{"formula": "WReO6", "sg": "P4/mmm", "xc": "PBE", "lattice parameter a [Å]": 3.814, "unit-cell edge length c [Å]": 7.631, "density [g/cc]": 6.973, "average nearest-neighbor distance [Å]": 1.899, "minimum distance from W to its nearest neighbors [Å]": 1.907, "distance from W to its farthest first-shell neighbor [Å]": 1.928}
{"formula": "wurtzite InAs", "sg": "P63mc", "case": "at 3 GPa", "xc": "PBEsol0", "calculated band gap Eg [eV]": 0.82, "experimental value": "InAs (wurtzite, P63mc): band gap 0.44 eV (nanostructure, 300 K, polarized photocurrent spectroscopy)"}
{"formula": "zinc-blende SnC", "xc": "r2SCAN", "remark": "doubtful: it includes the strain energy of another functional's geometry", "ΔEf [eV atom⁻¹]": 0.70}
{"formula": "Ti2GaC MAX phase", "sg": "P63/mmc", "xc": "PBEsol", "electronic density of states near the Fermi level (within about 0.2 eV) [states/eV per atom]": 0.329}
{"formula": "cubic PtRbCsCl₆", "sg": "F4̄3m", "case": "under 3 GPa", "xc": "LDA", "volume per atom [Å³/atom]": 22.9}
{"formula": "tetragonal ordered Zr₀.₇₅Hf₀.₂₅O₂", "sg": "P4̄m2", "xc": "HSE06@PBE", "calculated direct gap Eg,dir [eV]": 6.181}
{"formula": "trigonal VTa₂C₃", "sg": "P3̄m1", "xc": "r2SCAN", "ΔEf [eV atom⁻¹]": -0.65}
{"formula": "hexagonal PdPtSi", "sg": "P6̄2m", "case": "under biaxial strain of -1.5% in the (0001) plane, other dimensions fixed", "xc": "PBE", "average nearest-neighbor distance [Å]": 2.431, "minimum distance from Pd to its nearest neighbors [Å]": 2.518, "distance from Pd to its farthest first-shell neighbor [Å]": 2.880}
{"formula": "TaNbS8", "sg": "P422", "xc": "PET-MAD-S 1.6 (machine-learned potential)", "bulk modulus B [GPa]": 66}
{"formula": "L12 PdNi₃", "sg": "Pm3̄m", "xc": "WC", "remark": "without LO-TO splitting", "maximum zone-center phonon frequency (no LO-TO splitting) [cm⁻¹]": 300}
{"formula": "trigonal AlNi₄As₃", "sg": "P3̄m1", "case": "P3̄m1 ordering, 12% unlike pairs", "xc": "PBEsol", "volume per atom [Å³/atom]": 13.8}
{"formula": "rhombohedral ordered In₀.₅Al₀.₅Sb", "sg": "R3m", "xc": "PET-OMat-S (machine-learned potential)", "ΔEf [eV atom⁻¹]": -0.11}